| Formula | Space group | Case | Theory | Volume [Å³ per atom] | experiment |
|---|---|---|---|---|---|
| Nb2TaCN2 | C2, monoclinic | (100) plane strained biaxially by +2.4% | PET-OMat-S (machine-learned potential) | 11.6 | - |
| Sn5GeSi10 | P2, monoclinic | - | GFN1-xTB (tight binding) | 24.4 | - |
| β-SnS | - | - | PET-MAD-S 1.6 (machine-learned potential) | 24.8 | SnS (Pnma): volume = 24.54 Å³/atom (diffraction) |
| AlSc4N5 | I4/mmm, tetragonal | external pressure of 7.5 GPa | PBEsol | 10.4 | - |
| Li2NaO3 | Amm2, orthorhombic | - | MACE-MPA-0 (machine-learned potential) | 11.2 | - |
| NiCoGeSi | P2_1, monoclinic | (010) plane strained biaxially by +3% | MACE-MPA-0 (machine-learned potential) | 12.1 | - |
| AlRu2Ta | P4/mmm, tetragonal | - | PBEsol | 14.4 | - |
| ZrHf3O8 | P-4m2, tetragonal | - | PBE | 11.3 | - |
| murashkoite (FeP) | - | - | PBEsol | 11.1 | volume = 11.80 Å³/atom (diffraction) |
| NiLaSi2 | Cmcm, orthorhombic | - | r2SCAN | 18.1 | - |
| NaH2As3O9 | P-1 | - | PBEsol | 11.7 | volume = 11.56 Å³/atom (diffraction) |
| bilayer iridate Ir2Sr3O7 | Ccce, orthorhombic | +1% strain applied along the [100] axis | PBEsol | 13.0 | - |
| Al4Ni2W3 | C222, orthorhombic | external pressure of 5 GPa | PET-OMat-S (machine-learned potential) | 14.0 | - |
| NbTi3O8 | P2/m, monoclinic | (100) plane strained biaxially by +3% | SevenNet-l3i5 (machine-learned potential) | 11.3 | - |
| Al2PAs | P3m1, trigonal | (0001) plane strained biaxially by +2% | PBE | 22.8 | - |
| karrooite (Ti2MgO5) | Cmcm, orthorhombic | (100) plane strained biaxially by +2% | r2SCAN | 11.6 | unstrained Ti2MgO5 (Cmcm): volume = 11.37 Å³/atom (diffraction) |
| CsCl-type ZrCu | - | +1.6% strain applied along the [110] axis | EAM (force field) | 16.8 | - |
| TiRuS4 | Cmmm, orthorhombic | external pressure of 7.5 GPa | PET-OMat-S (machine-learned potential) | 17.5 | - |
| Pd6GeSi2 | P-6, hexagonal | external pressure of 3 GPa | PBEsol | 14.0 | - |
| h-BN | P6_3/mmc, hexagonal | (0001) plane strained biaxially by +0.75% | GFN1-xTB (tight binding) | 9.3 | unstrained BN (P63/mmc): volume = 9.04 Å³/atom (diffraction) |
| HfMoCo4 | F-43m | - | AM05 | 12.2 | - |
| Au3InO2 | Pmma, orthorhombic | +0.75% strain applied along the [001] axis | r2SCAN | 19.3 | - |
| VWCN | R3m | -2% uniaxial strain along [0001] | PW91 | 9.8 | - |
| Al3GaO6 | R3, rhombohedral | -2% strain applied along the [0001] axis | MACE-MPA-0 (machine-learned potential) | 8.9 | - |
| TiWSi2 | Pm, monoclinic | +1.6% strain applied along the [100] axis | PBEsol | 14.4 | - |
| hcp Ru | P6_3/mmc, hexagonal | external pressure of 2.5 GPa | PBEsol | 13.2 | Ru (P63/mmc) at ambient pressure: volume = 13.55 Å³/atom (diffraction) |
| CdZn3Te4 | P3m1 | - | CHGNet 0.3.0 (machine-learned potential) | 31.0 | - |
| Mn2ReCSn | P4/mmm | +1% biaxial strain in the (001) plane | PBEsol | 12.6 | - |
| Ge5SiP6 | Cm, monoclinic | +2.4% strain applied along the [100] axis | PBE+D3(BJ) | 20.0 | - |
| full-Heusler Co2MnSi | - | - | LDA | 10.5 | volume = 11.09 Å³/atom (diffraction) |
| NbSiC2 | P3m1, trigonal | - | PBE | 12.4 | - |
| Bi2SnTe4 | I-4m2, tetragonal | -0.5% strain applied along the [001] axis | GFN1-xTB (tight binding) | 30.2 | - |